DFT results

Formula & Symmetry & experimental value & Functional & Remark & B/G ratio & v_l [km s⁻¹] & Shear-wave speed c_s [km s⁻¹] & Mean sound velocity v_m [km s⁻¹] & Debye temperature θ_D [K] & Minimum lattice contribution to the thermal conductivity [W/mK] \\
\hline
triclinic Li₇Nb₈O₂₄ & P1 & - & r2SCAN & - & 1.67 & 6.55 & 3.79 & 4.20 & 564 & 1.6 \\
CrB-type ThIr & - & Debye temperature 177 K (from the heat capacity) & r2SCAN & metallic, and in good metals electrons carry most of the heat & 6.53 & 3.34 & 1.19 & 1.35 & 141 & 0.39 \\
Ca2Rh2GaSn3 & Cm & - & r2SCAN & metallic, and in good metals electrons carry most of the heat & 1.97 & 4.25 & 2.34 & 2.61 & 280 & 0.64 \\
Sc5Co2In4 & Pbam & - & r2SCAN & metallic, and in good metals electrons carry most of the heat & 1.57 & 4.99 & 2.93 & 3.24 & 357 & 0.83 \\
orthorhombic Ba₂LaGeS₅ & Cmc2₁ & - & r²SCAN+rVV10 & metallic, and in good metals electrons carry most of the heat & 1.92 & 4.10 & 2.27 & 2.53 & 249 & 0.53 \\
triclinic NH₄ZnBP₂O₈ & P1̄ & - & r2SCAN & - & 2.13 & 5.26 & 2.82 & 3.15 & 431 & 1.3 \\
cubic Pd₂CuBi & Fm3̄m & - & r2SCAN & metallic, and in good metals electrons carry most of the heat & 9.44 & 3.50 & 1.07 & 1.22 & 141 & 0.48 \\
tetragonal Ni₅Te₄ & I4/m & - & r2SCAN & metallic, and in good metals electrons carry most of the heat & 2.96 & 3.59 & 1.73 & 1.95 & 220 & 0.57 \\
orthorhombic AlGe & Imm2 & - & r2SCAN & metallic, and in good metals electrons carry most of the heat & 1.90 & 5.47 & 3.04 & 3.39 & 362 & 0.83 \\
Zr3PdN & Cmcm & - & r2SCAN & metallic, and in good metals electrons carry most of the heat & 2.17 & 5.86 & 3.13 & 3.50 & 404 & 1.0 \\
triclinic Na₂C₆O₄Br₂·4H₂O & P1̄ & - & r²SCAN+rVV10 & - & 2.27 & 4.24 & 2.23 & 2.50 & 335 & 0.98 \\
TmAu3 & Pmmn & - & r2SCAN & metallic, and in good metals electrons carry most of the heat & 3.57 & 3.20 & 1.44 & 1.63 & 181 & 0.47 \\